revPBE predicts that CaSnSiO<sub>5</sub> (C2/c, no. 15) has a length of lattice vector a of 6.879 Å, a cell length b of 9.023 Å, a lattice parameter c of 7.330 Å and a β of 113.89 °. Measurements on it find a = 6.668 Å (X-ray diffraction, on the paper's own axes).

HSE06 gives alpha-MoSi2 (I4/mmm) a length of lattice vector a of 3.191 Å and a lattice parameter c of 7.800 Å. Measurements on it find a = 3.2, c = 7.861 Å (tetragonal CaC2 type).

RPBE predicts that Ni2In-type MnPtGa has a V/N of 15.6 Å³ per atom. In experiments on it, the volume is 15.08 Å³/atom (diffraction).

AM05 predicts that CsDyZnTe<sub>3</sub> (Cmcm, no. 63) has a heat of formation of -1.07 eV per atom.

B3LYP gives cubic Ru4CeP12 (#204) a V/N of 15.9 Å³ per atom.

vdW-DF3-opt2 predicts that inyoite (CaB<sub>3</sub>O<sub>3</sub>(OH)<sub>5</sub>·4H<sub>2</sub>O) (remark: it relaxed far from the starting structure) has an isotropic shear modulus of 16.7 GPa, an aggregate Young's modulus of 43.4 GPa, a ν<sub>iso</sub> of 0.298, a stiffness matrix element C11 of 66.2 GPa, a stiffness matrix element C12 of 21.7 GPa and a stiffness matrix element C13 of 21.2 GPa.

HSE06+D3 gives Ba<sub>6</sub>BiB<sub>3</sub>S<sub>12</sub> (P2<sub>1</sub>/c, no. 14) a calculated E<sub>gap</sub> of 3.41 eV.

rev-vdW-DF2 gives chalcopyrite copper indium telluride a heat of formation of -0.22 eV per atom. In the lab, it shows a formation enthalpy of -107.1 kJ/mol, or -0.2775 eV/atom.

r²SCAN+rVV10 predicts that perovskite terbium manganite (remark: in its own antiferromagnetic order; 4f moments left out) has a net magnetic moment μ of 0.00 μ_B/atom.

AM05 predicts that paraelectric SbSI (Pnma) has a length of lattice vector a of 8.785 Å, a cell length b of 4.048 Å and a lattice parameter c of 10.870 Å. When SbSI (Pnma) is measured, a = 8.49, b = 4.16, c = 10.1 Å (diffraction, on the paper's own axes).

revPBE gives chromium tetraphosphide (C2/c, no. 15) a spin contribution to the Cr magnetic moment of 0.27 μB.

revPBE gives CaCuP<sub>2</sub>O<sub>7</sub> (P2<sub>1</sub>/c, no. 14) a static relative permittivity of 9.7. Measurements on it find a static permittivity of 9.8 (monoclinic, ceramic, LCR meter).

B3LYP gives chalcopyrite cadmium germanium phosphide (I-42d, no. 122) (on the r2SCAN structure) a calculated E<sub>gap</sub> of 1.85 eV. In experiments on it, the band gap is 1.72 eV.

PBEsol+U, on the crystal relaxed again in that, with a U of 8.8 eV on Eu gives cubic europium(II) fluoride a frequency of the highest optical mode at Γ with LO–TO splitting of 348 cm-1 and an ω<sub>LO</sub>(q → 0) of 348 cm-1. Experiment gives EuF2 (Fm-3m) a zone-centre LO phonon of 347 cm⁻¹ (fluorite, 298 K).

r²SCAN0 gives NaCl-type ytterbium monosulfide a heat of formation of -2.53 eV per atom. Experimentally, it has a formation enthalpy of -97.9 kcal/mol (298 K).

r²SCAN+rVV10 predicts that hexagonal Mn<sub>5</sub>Si<sub>3</sub> (P6<sub>3</sub>/mcm, no. 193) has a V/N of 12.5 Å³ per atom. Experimentally, it has a volume of 12.44 Å³/atom (diffraction).

revPBE+D3 predicts that erbium (P6<sub>3</sub>/mmc, no. 194) has a stiffness matrix element C33 of 94.3 GPa, a stiffness matrix element C44 of 30.7 GPa and a stiffness matrix element C66 of 31.4 GPa. Experiment gives it a C33 of 85.54 GPa (hexagonal, single crystal, 298 K) and a C44 of 28.1 GPa (hcp, single crystal, 298 K, adiabatic).

BEEF-vdW predicts that Ba<sub>2</sub>YGaTe<sub>5</sub> (Cmc2<sub>1</sub>, no. 36) has a heat of formation of -1.35 eV per atom.

BLYP gives CuSe<sub>3</sub>Br (Pmna, no. 53) (remark: it relaxed far from the starting structure) an isotropic shear modulus of 6.28 GPa, an aggregate Young's modulus of 16.3 GPa, a ν<sub>iso</sub> of 0.298, a stiffness matrix element C11 of 56.3 GPa, a stiffness matrix element C12 of 7.3 GPa and a stiffness matrix element C13 of 11.2 GPa.

vdW-DF2 gives nickel phosphorus trisulfide (C2/m, no. 12) (remark: in its own antiferromagnetic order) a net magnetic moment μ of 0.00 μ_B/atom.

PBE+D3 predicts that tantalum trichloride (C2/m, no. 12) has a net magnetic moment μ of 0.00 μ_B/atom.

rev-vdW-DF2 gives orthorhombic palladium diselenide a heat of formation of -0.27 eV per atom.

HSE06 gives trirutile zinc antimonate a calculated smallest valence-to-conduction band separation at the same k-point of 2.83 eV. In experiments on ZnSb2O6 (P42/mnm), the band gap is 3.31 eV (single crystal, 295 K, UV-vis absorption edge).

BEEF-vdW gives orthorhombic arsenic(V) oxide a length of lattice vector a of 4.722 Å, a cell length b of 8.631 Å and a lattice parameter c of 8.798 Å. Experiment gives As2O5 (P212121) a = 4.626, b = 8.45, c = 8.646 Å (diffraction, on the paper's own axes).